Computed values

monoclinic PbSn4Ge3 (Pm, no. 6) (+1.5% [010]/[001] shear strain) was studied in MACE-MPA-0 (machine-learned potential), where its strain energy equals 0.189 meV/atom and its shear component of the stress tensor equals 0.129 GPa. Within rev-vdW-DF2, trigonal Sn2S3Se (P3m1, no. 156) is found to have an a-axis length of 3.729 Å, a lattice parameter c of 11.91 Å, a density of 4.777 g cm⁻³ and an average nearest-neighbor distance of 2.624 Å. rhombohedral Sn2ZnMgO6 (R3, no. 146) was studied in HSE06@PBE, where its theoretical band gap equals 3.76 eV. Experimentally, unstrained CuBr (F-43m) has a highest zone-centre phonon of 135 cm⁻¹ (77 K, inelastic neutron scattering). Within DFT (PBEsol), γ-copper(I) bromide (F-43m, no. 216) (uniaxial strain ∥ [110]: +1.6%, transverse dimensions constant) (remark: without LO-TO splitting) is found to have a highest-frequency Γ mode without LO–TO splitting of 138 cm^-1.